Calculated properties

Measurements on CsMnF4 (P4/n) find an ordered moment of 4 μB (for Mn, 2.2 K, neutron powder diffraction). When CsMnF$_{4}$ (space group #85) is calculated with r²SCAN+rVV10, the maximum local spin moment is 3.430 μB.
We ran r²SCAN+rVV10 on TiMn$_{2}$S$_{6}$ (space group #164) and found that its maximum local spin moment is 3.134 μB.
We ran DFT-HSE06 on a (100) film of CdCoOS (around 11 Å in thickness, indices relative to the ordered structure's axes, outermost Cd exchanged for Ca) (remark: doubtful: the cells may differ in a second way, such as a distortion that only some of them made, so their differences needn't come from the stated change) and found that its maximum local spin moment is 2.520 μB.
We ran DFT-PBEsol on Ba$_{3}$Hf$_{2}$MnO$_{9}$ (space group #164) and found that its maximum local spin moment is 2.507 μB.
When a (001) slab of CoVO$_{4}$ (space group #12) (t$_{film}$ = 5.9 Å) is calculated with PBEsol+SOC, the maximum local spin moment is 1.836 μB and the largest single-atom μ$_{orb}$ (magnitude) is 0.143 μB.
We ran DFT-HSE06 on a (0001) film of VSn$_{2}$ (about 7 Å thick, with lead in place of the outermost tin) and found that its maximum local spin moment is 3.027 μB.
We ran DFT-r2SCAN on MnPtSe$_{3}$S (space group #6) and found that its maximum local spin moment is 3.355 μB.
When a (001) slab of scheelite-type europium(II) molybdate (t$_{film}$ = 5.8 Å) is calculated with r²SCAN+SOC, the maximum local spin moment is 6.414 μB and the largest single-atom μ$_{orb}$ (magnitude) is 0.294 μB.
When HfCrFeAl (space group F-43m) is calculated with SCAN+rVV10 (remark: doubtful), the maximum local spin moment is 3.481 μB.
When a sheet of cobalt(II) hexafluoroantimonate (space group #2) (2L) is calculated with DFT-r2SCAN, the maximum local spin moment is 2.711 μB.
We ran DFT-r2SCAN on quadruple perovskite CaCu$_{3}$Mn$_{4}$O$_{12}$ and found that its maximum local spin moment is 2.709 μB.
We ran r²SCAN+rVV10 on chromous bromide (space group #136) and found that its maximum local spin moment is 3.721 μB.
We ran DFT-PBEsol on S substituting for Cl (site 2 of 2) in RbCl (space group R3m) (7.14% S) (remark: doubtful: differences from other cells or methods may come from unequal k-meshes, smearings or other settings) and found that its maximum local spin moment is 0.803 μB.
When a (110) slab of Fe$_{2}$Pd$_{3}$Au (space group #123) (t$_{film}$ = 5.8 Å) is calculated with DFT-r2SCAN, the maximum local spin moment is 3.475 μB.
We ran DFT-r2SCAN on a (11$\bar{2}$0) slab of Eu$_{2}$H$_{3}$Br (space group #164) (t$_{film}$ = 5.9 Å) and found that its maximum local spin moment is 6.588 μB.
When a (110) slab of Rb$_{2}$CuCl$_{2}$Br$_{2}$ (space group #64) (t$_{film}$ = 9.8 Å) is calculated with DFT-HSE06, the maximum local spin moment is 0.545 μB.